molybdenum selenide (MoSe2) in P-6m2, no. 187
functional: DFT-HSE06
computed band gap: 1.82 eV
measured: MoSe2 (P-6m2): optical gap 1.63 eV (film, 1 layer, 8 K, photoluminescence)

1T-PtS2 in P-3m1, no. 164, (10-10) in-plane biaxial strain of +3%, no out-of-plane cell relaxation
functional: r2SCAN+D3(BJ)
remark: without LO-TO splitting
highest Γ-point phonon frequency: 335 1/cm
measured: PtS2 (P-3m1): highest zone-centre phonon 343 cm⁻¹ (film, Raman)